First-principles data

| formula | space group | theory | V/N [Å^3/atom] | measured |
|---|---|---|---|---|
| potassium pyrovanadate | C2/m, no. 12 | r2SCAN meta-GGA | 17.4 | - |
| CuGaSeS | Cc, no. 9 | r2SCAN meta-GGA | 20.1 | - |
| Cs3Er2Br9 | R-3c, no. 167 | r2SCAN+rVV10 | 35.5 | volume = 35.51 Å³/atom (diffraction) |
| Ba2CuScO4 | P4/mmm | r2SCAN meta-GGA | 17.0 | - |
| Np(P2S6)2 | I41/a, no. 88 | r2SCAN meta-GGA | 25.1 | volume = 23.77 Å³/atom (100 K, diffraction) |
| Cu2InAlSe4 | I-42m, no. 121 | r2SCAN meta-GGA | 23.0 | - |
| ZrSnO3 | R-3, no. 148 | r2SCAN+rVV10 | 17.2 | - |
| YWN3 | Cmcm, no. 63 | r2SCAN meta-GGA | 13.6 | - |
| Ca2NI | P63/mmc | r2SCAN meta-GGA | 22.8 | - |
| Fe11Si5 | Pm-3m, no. 221 | r2SCAN meta-GGA | 10.6 | - |
| HgSnS | Cmcm, no. 63 | r2SCAN+rVV10 | 26.2 | - |
| Ba2CoReO6 | Fm-3m, no. 225 | r2SCAN+U | 13.3 | - |